1. chalcopyrite copper gallium diselenide: HSE06 calculated band-gap energy 1.35 eV; vs expt.: band gap = 1.67 eV (chalcopyrite)
2. CdCo2P2 [I4/mmm], (100) in-plane biaxial strain of -0.75%: PBEsol average DOS within approximately ±0.2 eV of the Fermi level 0.601 states/eV per atom, strain energy per atom 1.294 meV/atom, direction-averaged in-plane stress σip (positive for tension) -2.075 GPa
3. Li3PSe4 [Pmn21], at 1.5 GPa: HSE06 calculated minimum direct band gap 3.007 eV
4. FrPtF6 [R-3m]: r2SCAN ρ 5.801 g/cm³, avg. NN distance rNN 2.071 angstrom, shortest center-to-vertex distance in the F coordination polyhedron 1.899 angstrom, largest F–ligand distance in the first coordination shell 1.899 angstrom
5. MgZnGa [F-43m]: PBEsol θD from elastic constants 300.2 K
6. ScNbO4 (scandium niobate) [C2/m]: vdW-DF-cx electron band mass 0.99 m0
7. CaTeF6 [C2/m]: r2SCAN one-third of the trace of the high-frequency dielectric tensor 2.137, isotropically averaged refractive index n(λ → ∞) 1.462
8. LiHfRhSi [F-43m]: r2SCAN (remark: doubtful) electron band mass 1.03 m0
9. Ta2Ag [I4/mmm]: HSE06 calculated band-gap energy 0.00 eV
10. BaSeI [Immm], at the lattice parameters of BaTeI: r2SCAN min. optical phonon freq. at Γ (imag. as negative) 39.76 cm⁻¹, one-third of the trace of the high-frequency dielectric tensor 3.638, isotropically averaged refractive index n(λ → ∞) 1.907
11. Ag2SiTe3 [C2/c]: HSE06 average distance from the Te site to the atoms in its nearest-neighbour shell 2.690 angstrom
12. Si [P21/m], at 2 GPa: PET-OMAD-S (machine-learned potential) atomic volume 20.1 A^3/atom; vs expt.: Si (Fd-3m) at ambient pressure: volume = 20.02 Å³/atom (300 K, diffraction)
13. cubic rhenium trioxide [Pm-3m]: HSEsol (remark: without LO-TO splitting) highest optical phonon frequency at Γ 742 cm⁻¹
14. AlBP2 [P-4m2]: TASK calculated band-gap energy 1.23 eV
15. rock-salt yttrium nitride, -3% uniaxial deformation along [001]: PBEsol (remark: without LO-TO splitting) highest optical phonon frequency at Γ 315 cm⁻¹
16. GeBi2SeTe3 [R3m]: rVV10 atomic volume 32.7 A^3/atom
17. Zn7S5SeTe [R3m]: LDA (remark: doubtful: it includes the strain energy of another functional's geometry) formation energy -0.54 eV/atom
18. Ag3CuAu2Sn2 [Amm2], on the lattice of Ag3CuNi2Sn2: r2SCAN avg. NN distance rNN 2.759 angstrom, Au-site bond length averaged over the 12 nearest neighbours 2.830 angstrom
19. TiPtAuCu [I-4m2]: PET-MAD-S 1.6 (machine-learned potential) atomic volume 14.9 A^3/atom
20. YHBr2 [P63/mmc], +2.4% biaxial strain in the (0001) plane: rVV10 min. optical phonon freq. at Γ (imag. as negative) 21.43 cm⁻¹
21. TaVIr2O8 [Immm], (001) in-plane biaxial strain of +1%: AM05 average DOS within approximately ±0.4 eV of the Fermi level 0.423 states/eV per atom, spin polarization near EF 31.46 %, maximum local spin moment 1.078 μB
22. Ba2SbNbO6 [C2/m]: HSE06 (remark: doubtful: it includes the strain energy of another functional's geometry) formation energy -2.53 eV/atom
23. Ba2AuIn3 [Cm], (001) in-plane biaxial strain of +3%, no out-of-plane cell relaxation: r2SCAN average DOS within approximately ±0.2 eV of the Fermi level 0.606 states/eV per atom, strain energy per atom 14.57 meV/atom, direction-averaged in-plane stress σip (positive for tension) 2.359 GPa
24. In4AsSb3 [R3m]: r2SCAN formation energy -0.26 eV/atom
25. Cr2O [P-3m1]: HSE06 (remark: not the ground state; doubtful; without LO-TO splitting) highest optical phonon frequency at Γ 488 cm⁻¹
26. Al5P2As3 [I-4m2]: r2SCAN+D4 atomic volume 21.7 A^3/atom
27. HfAlC2 [P4/mmm], -1.2% uniaxial strain along [001]: PET-MAD-S 1.6 (machine-learned potential) min. optical phonon freq. at Γ (imag. as negative) 232.3 cm⁻¹
28. Mg2Pd3Sb [P-3m1]: PET-MAD-S 1.6 (machine-learned potential) atomic volume 16.6 A^3/atom
29. NaLi2PBr6 [R-3]: r2SCAN min. optical phonon freq. at Γ (imag. as negative) 65.27 cm⁻¹, one-third of the trace of the high-frequency dielectric tensor 3.916, isotropically averaged refractive index n(λ → ∞) 1.979, optical anisotropy Δn (ne − no) -0.207
30. LiTlS [P3m1]: PET-OMat-S (machine-learned potential) min. optical phonon freq. at Γ (imag. as negative) 91.42 cm⁻¹
31. Sr2Mg2PdPtSi4 [C222]: HSE06 average DOS within approximately ±0.4 eV of the Fermi level 0.273 states/eV per atom, highest Gamma-point phonon wavenumber of the calculated cell 404.2 cm⁻¹, ΔH_mix relative to SrMgPdSi2 (I-4m2) and SrMgPtSi2 (I-4m2) -2.360 meV/atom
32. LaPdSiN [P4/nmm]: HSE06 (remark: without LO-TO splitting) highest optical phonon frequency at Γ 818 cm⁻¹